| Formula | Symmetry | Case | Method | Volume [Å³/atom] | experiment |
|---|---|---|---|---|---|
| Mg2O4Si | No. 36 | P = 15 GPa | hybrid DFT (HSE06) | 8.1 | Mg2O4Si (Pnma) at ambient pressure: volume = 10.37 Å³/atom (295 K, diffraction) |
| O3S | No. 14 | (010) biaxial strain, ε = +3% | rVV10 | 14.0 | unstrained O3S (P21/c): volume = 13.78 Å³/atom (diffraction) |
| AlCu7 | No. 187 | - | DFT (PBEsol) | 11.6 | - |
| Ga4S2SeTe | No. 8 | (100) biaxial strain, ε = +1% | rVV10 | 26.3 | - |
| Ga2Al2As3Sb | Fmm2 | - | DFT (PBEsol) | 24.2 | - |
| GeMg2O4 | No. 74 | -1% strain applied along the [001] axis | r2SCAN+D3(BJ) | 10.1 | unstrained GeMg2O4 (Fd-3m): volume = 10.01 Å³/atom (diffraction) |
| I2MgZn | No. 194 | - | DFT (r2SCAN) | 43.2 | - |
| Si7Sn | No. 146 | (0001) biaxial strain, ε = +3% | SCAN0 | 20.1 | - |